Simulation summary

Compound; Space group; experimental value; Theory; Result
orthorhombic Ca2GeSi; Amm2; -; r2SCAN; "mass per unit volume 3.11 g cm⁻³; formation energy with respect to competing phases 6 meV per atom; cohesive energy 3.86 eV/atom; density of states at the Fermi level 0.35 per eV per atom"
Zr6OsPb2; P-62m; -; linear response in PBEsol; dimensionless e-ph coupling constant 1.09
Na2SrSnS4; Fmm2; Na2SrSnS4 (R3c): volume = 24.32 Å³/atom (296 K, diffraction); r2SCAN+rVV10; atomic volume 23.3 Å3/atom
tetragonal CaCuO2; P4/mmm; -; r2SCAN+rVV10; atomic volume 11.5 Å3/atom
tetragonal YScSb2; P4/mmm; -; r2SCAN; atomic volume 27.8 Å3/atom
orthorhombic ScGaC; Cmcm; -; r2SCAN; net magnetization 0.00 μ_B/atom
rhombohedral PbBi2Po4; R-3m; -; optB86b-vdW; heat of formation -0.18 eV/atom
tetragonal Sr3In8Pb2Te3; P4/mmm; -; r2SCAN+rVV10; heat of formation -0.68 eV/atom
tetragonal RbCdSb; P4/nmm; -; r2SCAN+rVV10; atomic volume 33.6 Å3/atom
rhombohedral GaO(OH); R3m; GaO(OH) (α, orthorhombic, Pnma): optical gap = 5.27 eV (direct allowed, sol-gel film on quartz annealed at 300 C, UV-VIS absorption); r2SCAN; theoretical E_g^dir 4.63 eV
orthorhombic KGaCl4; Pnna; -; HSE06; theoretical E_g^dir 5.94 eV
orthorhombic Tl2SnO3; Pnma; -; r2SCAN+rVV10; atomic volume 17.0 Å3/atom
hexagonal Zr3Re3SiP2; P-62m; -; PBEsol; heat of formation -0.96 eV/atom
zinc-blende CuCl; F-43m; volume = 19.90 Å³/atom (diffraction); HSE06; atomic volume 20.2 Å3/atom
orthorhombic Hg(SCN)Cl; Pnma; -; derived from perturbation theory for the dielectric response (r2SCAN); in-plane birefringence Δn 0.426
tetragonal SrAg4Cd2; P4_2/mnm; -; r2SCAN; heat of formation -0.17 eV/atom